Calculated properties

With PBEsol, we obtain for a 2D form of Bi2SnTe4 (in the unit cell of GeBi2Te4) an EA of 4.10 eV.

Calculations on Cu2AgCo (P4/mmm) (under an applied pressure of 5 GPa) with PBE yield a density of states within about 0.2 eV of the Fermi energy of 0.796 states/eV per atom, a spin polarization around the Fermi energy of -67.06 % and a maximum local spin moment of 1.600 μB.

With MACE-MPA-0 (machine-learned potential), we obtain for ordered Mg0.2Cd0.8O (R3m) an elastic stiffness coefficient c44 of 16.25 GPa.

Calculations on AgK2SbBr6 (Fm-3m) with rVV10 yield a harmonic average of the effective mass of holes over crystal directions of 0.330 m_e.

With MACE-MPA-0 (machine-learned potential), we obtain for SbSi2TaO8 (I-4m2) a Hill shear modulus of 66.12 GPa, a Hill-averaged Young's modulus of 178.2 GPa, an elastic stiffness coefficient c11 of 311.2 GPa, an elastic stiffness coefficient c12 of 92.70 GPa, an elastic stiffness coefficient c13 of 142.4 GPa and an elastic stiffness coefficient c33 of 417.9 GPa.

Experiment gives GaSb (zinc blende, F-43m) at ambient pressure a highest zone-centre phonon of 225.6 cm⁻¹ (Raman scattering). Calculations on GaSb (P4/mmm) (at 6 GPa) with PET-OMAD-S (machine-learned potential) (remark: without LO-TO splitting) yield a highest optical phonon frequency at Γ of 150 1/cm.

With r2SCAN+D3(BJ), we obtain for AlCuLi6 (P-6m2) a density of states within about 0.2 eV of the Fermi energy of 0.359 states/eV per atom.

With PBEsol, we obtain for Li2TaNbO6 (R3) (-3% uniaxial strain along [0001]) an a-axis lattice constant of 5.183 angstrom, a length of lattice vector c of 13.38 angstrom, a crystal density of 6.141 g cm⁻³, a mean nearest-neighbour distance of 1.933 angstrom, a min. Li–1NN distance of 2.034 angstrom and a distance from Li to its farthest first-shell neighbor of 2.276 angstrom.

With LAK, we obtain for TiPbO2S (P4/mmm) an average volume per atom of 15.9 A^3/atom.

With PBEsol, we obtain for KLaTi2O6 (I-42m) (remark: doubtful) a harmonic average of the effective mass of holes over crystal directions of 1.169 m_e.

Calculations on Co9Cu (Amm2) with PET-OMat-S (machine-learned potential) yield a heat of formation of 0.04 eV/atom.

Calculations on Al3Ti (Cmmm) with LAK yield an average volume per atom of 16.1 A^3/atom.

Calculations on Sn2SiGeO8 (I-4) with PBEsol yield an electron band mass of 0.20 m_e.

With rev-vdW-DF2, we obtain for MoNbSSe3 (P3m1) an average volume per atom of 20.5 A^3/atom.

In the lab, unstrained ZnS (β, zincblende, F-43m) shows a band gap of 3.84 eV. Calculations on zincblende ZnS (F-43m) (-1.5% biaxial strain parallel to (110)) with HSE06@PBE yield a theoretical band gap E_g of 3.41 eV.

With PBE, we obtain for GeSi4C4Sn (Imm2) a density of states within about 0.2 eV of the Fermi energy of 0.096 states/eV per atom.

Calculations on a 2D form of ordered MoS1.5Te0.5 with HSE06 yield a theoretical minimum vertical band gap of 1.929 eV.

Calculations on ZrLi8O6 (R-3) (under an applied pressure of 9 GPa) with PBEsol (remark: doubtful) yield a length of lattice vector c of 15.06 angstrom.

Calculations on SiTiN2 (R-3m) (under an applied pressure of 15 GPa) with PBEsol yield an average volume per atom of 8.1 A^3/atom.

With SevenNet-l3i5 (machine-learned potential), we obtain for rocksalt RbBr (Fm-3m) (+1% biaxial strain parallel to (001)) a strain energy E_s of 0.736 meV per atom and a mean biaxial stress (tension positive) of 0.262 GPa.

With GFN1-xTB (tight binding), we obtain for Ga2PAs (P3m1) a Hill shear modulus of 32.41 GPa, a Hill-averaged Young's modulus of 82.94 GPa, an elastic stiffness coefficient c11 of 111.9 GPa, an elastic stiffness coefficient c12 of 43.40 GPa, an elastic stiffness coefficient c13 of 34.11 GPa and an elastic stiffness coefficient c33 of 117.5 GPa.

Measurements on NbN (Fm-3m) find a shear modulus of 165 GPa (Voigt average of elastic constants measured by neutron scattering), a Young's modulus of 360 GPa (cubic, 298 K), a C11 of 608 GPa (295 K, neutron scattering), a C12 of 134 GPa (295 K, neutron scattering), a C44 of 117 GPa (295 K, neutron scattering) and a Poisson's ratio of 0.26 (sound velocity). Calculations on delta-NbN with PET-OMat-S (machine-learned potential) yield a Hill shear modulus of 69.31 GPa, a Hill-averaged Young's modulus of 191.5 GPa, an elastic stiffness coefficient c11 of 546.9 GPa, an elastic stiffness coefficient c12 of 130.0 GPa, an elastic stiffness coefficient c44 of 25.82 GPa and a Poisson's ratio (Voigt–Reuss–Hill average) of 0.381.

With r2SCAN, we obtain for LiPd2Sn (Fm-3m) a density of states within about 0.2 eV of the Fermi energy of 0.380 states/eV per atom and a mean magnitude of the group velocity on the Fermi surface of 9.125 10⁵ m/s.

With PBEsol, we obtain for ZrMoN2 (P-3m1) (+2% uniaxial strain along [0001]) a theoretical band gap E_g of 0.00 eV.

Calculations on Pb2TiHfO6 (Pmm2) (-1% biaxial strain in the (001) plane) with PET-OMat-S (machine-learned potential) yield an average volume per atom of 13.9 A^3/atom.

Calculations on NiPdFeMn (P4mm) with PBEsol yield a net magnetic moment μ of 1.85 μ_B/atom.

With SevenNet-0 (machine-learned potential), we obtain for In2Ag (R3m) a heat of formation of -0.02 eV/atom.

With PBE, we obtain for scheelite-type TcAgO4 (uniaxial [001] strain of +1%) a strain energy E_s of 0.035 meV per atom and a uniaxial stress (tension positive) of 0.083 GPa.

When ZnSe (zincblende, F-43m) is measured, the bulk modulus is 62 GPa (ultrasonic). Calculations on ZnSe (Fm-3m) with r2SCAN+D3(BJ) yield a bulk modulus B_0 of 85 GPa.

Calculations on TaC (F-43m) (+2.25% shear strain between [001] and [110]) with PET-MAD-S 1.6 (machine-learned potential) yield a wavenumber of the lowest-lying optical phonon at the Brillouin zone centre (negative if imaginary) of 636.8 1/cm.

Calculations on Li4MoFe3P4 (Amm2) with PBE yield an average volume per atom of 14.1 A^3/atom.

Calculations on Ti2ZrHfO8 (P-4m2) (-1.6% biaxial strain parallel to (110)) with PET-OMAD-S (machine-learned potential) yield a strain energy E_s of 3.941 meV per atom and a mean biaxial stress (tension positive) of -3.105 GPa.